{"formula": "NiCuNa2O4", "sg": "C2/m", "xc": "r2SCAN+U", "largest local moment [μ_B]": 0.98, "saturation magnetization [T]": 0.00, "energy advantage of parallel spin alignment over the best alternative arrangement [meV per magnetic atom]": -6}
{"formula": "ScO2", "sg": "P4_2/mnm", "xc": "GGA-PBE", "largest local moment [μ_B]": 0.47, "saturation magnetization [T]": 0.30, "unsigned degree of spin polarisation at EF [%]": 100, "energy advantage of parallel spin alignment over the best alternative arrangement [meV per magnetic atom]": 29}
{"formula": "InCrF3", "sg": "P3121", "xc": "r2SCAN+U+rVV10", "largest local moment [μ_B]": 3.10, "saturation magnetization [T]": 0.62, "energy advantage of parallel spin alignment over the best alternative arrangement [meV per magnetic atom]": 1.6}
{"formula": "CePtGe", "sg": "Amm2", "xc": "r2SCAN meta-GGA", "remark": "the magnetic order is undecided", "largest local moment [μ_B]": 0.92, "saturation magnetization [T]": 0.06, "unsigned degree of spin polarisation at EF [%]": 12, "energy advantage of parallel spin alignment over the best alternative arrangement [meV per magnetic atom]": -36}
{"formula": "Fe2CoGa", "sg": "F-43m", "xc": "GGA-PBE", "largest local moment [μ_B]": 2.57, "saturation magnetization [T]": 1.32, "unsigned degree of spin polarisation at EF [%]": 39, "energy advantage of parallel spin alignment over the best alternative arrangement [meV per magnetic atom]": 83, "experiment": "Fe2CoGa (L2_1, Fm-3m): saturation moment per atom = 1.27 μB"}
{"formula": "LaMnNi4", "sg": "P6222", "xc": "r2SCAN meta-GGA", "remark": "the magnetic order is undecided", "largest local moment [μ_B]": 3.65, "saturation magnetization [T]": 0.22, "unsigned degree of spin polarisation at EF [%]": 20, "energy advantage of parallel spin alignment over the best alternative arrangement [meV per magnetic atom]": 0.0, "experiment": "LaMnNi4 (alloy, P6/mmm): ordered moment = 3.25 μB (for Mn, 30 K, neutron powder diffraction)"}
{"formula": "Cr3O2(BO3)2", "sg": "P-1", "xc": "GGA-PBE", "largest local moment [μ_B]": 1.98, "saturation magnetization [T]": 0.00, "energy advantage of parallel spin alignment over the best alternative arrangement [meV per magnetic atom]": -48}
{"formula": "PtNiF6", "sg": "P-31c", "xc": "GGA-PBE", "largest local moment [μ_B]": 1.60, "saturation magnetization [T]": 0.24, "energy advantage of parallel spin alignment over the best alternative arrangement [meV per magnetic atom]": 4, "experiment": "PtNiF6 (phase not stated): saturation moment per atom = 0.138 μB (4.2 K)"}
{"formula": "EuIrGe2", "sg": "Cmcm", "xc": "r2SCAN meta-GGA", "largest local moment [μ_B]": 6.74, "saturation magnetization [T]": 0.00, "unsigned degree of spin polarisation at EF [%]": 0.0, "energy advantage of parallel spin alignment over the best alternative arrangement [meV per magnetic atom]": -1}
{"formula": "Fe9Ge3O16", "sg": "Pm", "xc": "r2SCAN+U", "largest local moment [μ_B]": 3.92, "saturation magnetization [T]": 0.00, "energy advantage of parallel spin alignment over the best alternative arrangement [meV per magnetic atom]": -64.5}
{"formula": "Ni3La", "sg": "R-3m", "xc": "r2SCAN meta-GGA", "remark": "the magnetic order is undecided", "largest local moment [μ_B]": 0.19, "saturation magnetization [T]": 0.06, "unsigned degree of spin polarisation at EF [%]": 53, "energy advantage of parallel spin alignment over the best alternative arrangement [meV per magnetic atom]": 0.0}
{"formula": "Mn2CaO4", "sg": "Fddd", "xc": "r2SCAN meta-GGA", "largest local moment [μ_B]": 3.18, "saturation magnetization [T]": 0.00, "energy advantage of parallel spin alignment over the best alternative arrangement [meV per magnetic atom]": -83, "experiment": "Mn2CaO4 (orthorhombic, Pbcm): ordered moment = 3.6 μB (for Mn, 4.2 K)"}